We ran HISS on rhombohedral Mg2Pb2SnS5 (R3m, #160) and found that its calculated Eg is 0.90 eV.
When fluorite-type PtAl2 (Fm-3m) is calculated with r2SCAN, the volume is 17.2 Å³ per atom. As measured, it has a volume of 17.20 Å³/atom (diffraction).
When c-Zr3N4 (I-43d) (+1% biaxial strain in the (110) plane) is calculated with PBEsol, the total energy per atom referenced to zero strain is 3.075 meV per atom and the average in-plane stress (tensile positive) is 4.452 GPa.
We ran r2SCAN on tetragonal Mo2IrRh (P4/mmm, #123) (+0.8% biaxial strain parallel to (001)) and found that its frequency of the lowest Γ-point optical mode (negative values denote imaginary frequencies) is 116.0 cm^-1.
We ran SCAN on tetragonal RbNaCdSnS4 (I-4, #82) and found that its volume is 27.2 Å³ per atom.
We ran GAM on Sr2Si3Al5 (P-4m2) (remark: doubtful: it relaxed to a cell whose proportions differ from the given one's by over 8%) and found that its calculated Eg is 0.00 eV.
When VPbO2 (R-3m) is calculated with optB88-vdW, the density of states N(E) averaged over approximately EF ± 0.2 eV is 0.975 states/eV per atom, the ⟨vF⟩ is 2.147 10⁵ m/s, the spin polarization around the Fermi energy is 90.76 % and the maximum atom-resolved spin moment is 1.674 μB.
When Ta6VCr2Co3 (Immm) is calculated with r2SCAN (remark: doubtful; without LO-TO splitting), the maximum zone-center phonon frequency (no LO-TO splitting) is 283 cm^-1.
When LiFePb2O6 (R3) is calculated with PBEsol, the polycrystalline shear wave velocity is 2.341 km/s and the Debye characteristic temperature from elastic data is 343.7 K.
We ran PBEsol on tetragonal CsNaO (P4/nmm, #129) and found that its calculated Eg^dir is 1.868 eV.
When tetragonal ordered KI0.25Cl0.25Br0.5 (I-4, #82) (+2.25% biaxial strain parallel to (001)) is calculated with HSE06, the calculated Eg is 4.98 eV.
We ran SevenNet-0 (machine-learned potential) on Hf2Zr2O (P4/mmm) and found that its E_f is -1.04 eV atom⁻¹.